First-principles data

1. LiTcGe2 (Fm-3m): a learned potential, on a structure that the potential relaxed and DFT didn't mean atomic volume of the structure optimised with a machine-learned potential and not with DFT 14.12 Å^3/atom, energy of formation ΔEf from a machine-learned interatomic potential at the geometry optimized with that potential rather than DFT -0.037 eV/atom, machine-learned force field energy above the hull of competing phases (MLFF-optimised geometry, not optimised by DFT) 278 meV/atom
2. Pd6Ga2B (Fm-3m, cubic): a learned potential, on a structure that the potential relaxed and DFT didn't mean atomic volume of the structure optimised with a machine-learned potential and not with DFT 13.84 Å^3/atom, energy of formation ΔEf from a machine-learned interatomic potential at the geometry optimized with that potential rather than DFT -0.511 eV/atom, machine-learned force field energy above the hull of competing phases (MLFF-optimised geometry, not optimised by DFT) 64 meV/atom
3. KMn3O6 (P21/c, monoclinic): a learned potential, on a structure that the potential relaxed and DFT didn't mean atomic volume of the structure optimised with a machine-learned potential and not with DFT 13.74 Å^3/atom, energy of formation ΔEf from a machine-learned interatomic potential at the geometry optimized with that potential rather than DFT -1.953 eV/atom, machine-learned force field energy above the hull of competing phases (MLFF-optimised geometry, not optimised by DFT) 31 meV/atom
4. Ba2RuO5 (P4/mmm): a learned potential, on a structure that the potential relaxed and DFT didn't mean atomic volume of the structure optimised with a machine-learned potential and not with DFT 16.25 Å^3/atom, energy of formation ΔEf from a machine-learned interatomic potential at the geometry optimized with that potential rather than DFT -2.039 eV/atom, machine-learned force field energy above the hull of competing phases (MLFF-optimised geometry, not optimised by DFT) 101 meV/atom
5. Ti2ZnSi (Amm2, orthorhombic): a learned potential, on a structure that the potential relaxed and DFT didn't mean atomic volume of the structure optimised with a machine-learned potential and not with DFT 15.25 Å^3/atom, energy of formation ΔEf from a machine-learned interatomic potential at the geometry optimized with that potential rather than DFT -0.386 eV/atom, machine-learned force field energy above the hull of competing phases (MLFF-optimised geometry, not optimised by DFT) 163 meV/atom
6. Be2B2O5 (I-42m, tetragonal): a learned potential, on a structure that the potential relaxed and DFT didn't mean atomic volume of the structure optimised with a machine-learned potential and not with DFT 9.65 Å^3/atom, energy of formation ΔEf from a machine-learned interatomic potential at the geometry optimized with that potential rather than DFT -2.791 eV/atom, machine-learned force field energy above the hull of competing phases (MLFF-optimised geometry, not optimised by DFT) 111 meV/atom
7. Ti3As4 (I-43d, cubic): a learned potential, on a structure that the potential relaxed and DFT didn't mean atomic volume of the structure optimised with a machine-learned potential and not with DFT 16.70 Å^3/atom, energy of formation ΔEf from a machine-learned interatomic potential at the geometry optimized with that potential rather than DFT -0.648 eV/atom, machine-learned force field energy above the hull of competing phases (MLFF-optimised geometry, not optimised by DFT) 206 meV/atom
8. CsLa2Cl7 (Cmcm, orthorhombic): a learned potential, on a structure that the potential relaxed and DFT didn't mean atomic volume of the structure optimised with a machine-learned potential and not with DFT 29.48 Å^3/atom, energy of formation ΔEf from a machine-learned interatomic potential at the geometry optimized with that potential rather than DFT -2.686 eV/atom, machine-learned force field energy above the hull of competing phases (MLFF-optimised geometry, not optimised by DFT) 37 meV/atom
9. Ba2MnS3 (C2221, orthorhombic): a learned potential, on a structure that the potential relaxed and DFT didn't mean atomic volume of the structure optimised with a machine-learned potential and not with DFT 27.52 Å^3/atom, energy of formation ΔEf from a machine-learned interatomic potential at the geometry optimized with that potential rather than DFT -2.005 eV/atom, machine-learned force field energy above the hull of competing phases (MLFF-optimised geometry, not optimised by DFT) 41 meV/atom; vs experimental value: Ba2MnS3 (Pnma): volume 27.66 Å³/atom (293 K, diffraction)
10. KNiO2 (Cmcm): a learned potential, on a structure that the potential relaxed and DFT didn't mean atomic volume of the structure optimised with a machine-learned potential and not with DFT 16.87 Å^3/atom, energy of formation ΔEf from a machine-learned interatomic potential at the geometry optimized with that potential rather than DFT -1.314 eV/atom, machine-learned force field energy above the hull of competing phases (MLFF-optimised geometry, not optimised by DFT) 16 meV/atom
11. LiRuO4 (C2/m): a learned potential, on a structure that the potential relaxed and DFT didn't mean atomic volume of the structure optimised with a machine-learned potential and not with DFT 10.17 Å^3/atom, energy of formation ΔEf from a machine-learned interatomic potential at the geometry optimized with that potential rather than DFT -0.949 eV/atom, machine-learned force field energy above the hull of competing phases (MLFF-optimised geometry, not optimised by DFT) 208 meV/atom
12. LiCuGe (Cmcm, orthorhombic): a learned potential, on a structure that the potential relaxed and DFT didn't mean atomic volume of the structure optimised with a machine-learned potential and not with DFT 13.57 Å^3/atom, energy of formation ΔEf from a machine-learned interatomic potential at the geometry optimized with that potential rather than DFT -0.183 eV/atom, machine-learned force field energy above the hull of competing phases (MLFF-optimised geometry, not optimised by DFT) 56 meV/atom